- orthorhombic In$_2$Po$_2$Te in Imm2: r²SCAN+rVV10 bulk modulus 26 GPa
- monoclinic Cu$_2$SbTe in P2$_1$/c: r2SCAN volume 24 Å³/atom
- rhombohedral AsF$_6$K in R$\bar{3}$: AFQMC on cohesion (with the RPA's size correction) cohesive energy by AFQMC 3.75 eV per atom, share of the cohesive energy that comes from correlation 39 %
- pyrochlore O$_3$PbTi, NSP calculation: PBE density 7.27 g/cm³, cohesive energy 5.64 eV/atom, states at Fermi level 0.48 per eV per atom; vs lab value: O3PbTi (tetragonal, P4mm): density = 7.95 g/cm³ (single crystal, 293 K)
- orthorhombic CoF$_6$OW in Imm2: PBE net moment 0.0 μB/atom
- trigonal K$_2$Li$_4$O$_6$U in P$\bar{3}$m1: r2SCAN density 4.14 g/cm³, energy above competing phases 155 meV/atom, cohesive energy 4.66 eV/atom
- triclinic Cs$_2$NiO$_3$ in P$\bar{1}$, double counting: following, kelvin: 600: PBEsol+DMFT at 600 K, paramagnetic paramagnet's gap by DMFT 0.0 eV, paramagnet's largest lasting local moment along one axis by DMFT 1.6 μB, largest instantaneous local moment along one axis by DMFT 1.87 μB
- tetragonal CoF$_6$Fe$_2$ in P4$_2$/mnm, element: Fe: r²SCAN+U+V (U and V by linear response) largest moment of an atom by r2SCAN+U+V 3.47 μB
- double perovskite Ba2MnMoO6 in Fm-3m: r2SCAN calculated least direct gap 0.87 eV
- AgBiBr$_6$Cs$_2$ double perovskite: PBE density 4.66 g/cm³, energy above competing phases 5 meV/atom, cohesive energy 2.62 eV/atom
- rhombohedral NaSbTe$_2$ in R$\bar{3}$m: HSE06+D3 volume 29 Å³/atom
- tetragonal F$_6$MnNaTi in P4$_2$nm: r2SCAN volume 13 Å³/atom
- tetragonal BaLiN in I4/mmm: r²SCAN+rVV10 density 4.24 g/cm³, energy above competing phases 250 meV/atom, cohesive energy 3.21 eV/atom, states at Fermi level 0.56 per eV per atom
- tetragonal CsO$_2$Ti in I$\bar{4}$: r²SCAN+U net moment 0.2 μB/atom
- triclinic Fe$_3$Li$_4$O$_8$ in P1: r²SCAN+U calculated least direct gap 0.87 eV
- Y2CI2 in P-3m1: PBE density 4.83 g/cm³, energy above competing phases 97 meV/atom, cohesive energy 4.68 eV/atom
- monoclinic BaBi$_3$ClO$_5$ in Cm: HSE06 energy of formation -1.5 eV/atom
- Lu4Pt3Sb4 in P-43m: r²SCAN+rVV10 volume 24 Å³/atom
- LiCu5Si2 in P4/mmm: the RPA on formation and cohesion (on PBEsol's orbitals) formation energy by the RPA -0.11 eV per atom, cohesive energy by the RPA 3.39 eV per atom
- rhombohedral C$_2$N$_2$NiZn in R3m: r2SCAN (remark: the magnetic order is undecided) net moment 0.2 μB/atom
- NaCl-type ILi: HSE06 volume 27 Å³/atom; vs lab value: volume = 27.00 Å³/atom (diffraction)
- monoclinic F$_2$MnNa$_2$O$_4$S in C2/c: r2SCAN energy of formation -2.2 eV/atom
- cubic FOSc in P2$_1$3: r2SCAN energy of formation -4.0 eV/atom
- orthorhombic Be$_4$Si$_2$O$_7$(OH)$_2$·H$_2$O in Imm2: r²SCAN+rVV10 volume 8 Å³/atom
- tetragonal BFO in I4mm: r²SCAN0 net moment 0.0 μB/atom
- Gd3Re2B10 in P2/m: PBE largest atomic moment 6.88 μB, magnetisation 0.00 T, size of the spin polarisation at Fermi level 0.0 %, lead of parallel spins over the best other order -1 meV per magnetic atom
- trigonal K$_2$La$_3$Te$_4$ in P$\bar{3}$m1: r²SCAN+rVV10 energy above competing phases 49 meV/atom, states at Fermi level 0.52 per eV per atom
- tetragonal AsCrNi in P4/nmm: PBE volume 13 Å³/atom; vs lab value: AsCrNi (P-62m): volume = 13.09 Å³/atom (diffraction)
- triclinic C$_2$CaLiN in P1: HSE06 calculated least direct gap 3.73 eV
- Cs2PbTeO6 in Fm-3m: r²SCAN+rVV10 energy of formation -1.2 eV/atom
- orthorhombic B$_4$VY in Pbam: r2SCAN net moment 0.0 μB/atom
- tetragonal LiMgN in P4$_2$/mmc: PET-MAD, harmonic (on a structure that the potential relaxed and DFT didn't) lowest optical phonon at Γ (negative if imaginary) by a learned potential 113 cm⁻¹, highest phonon at Γ without the LO shift by a learned potential 667 cm⁻¹, lowest phonon among the waves that double the cell (negative if imaginary) by a learned potential 60 cm⁻¹, most imaginary phonon (negative, or 0 if there is none) by a learned potential 0 cm⁻¹, top of the phonon spectrum by a learned potential 670 cm⁻¹, mean phonon frequency by a learned potential 426 cm⁻¹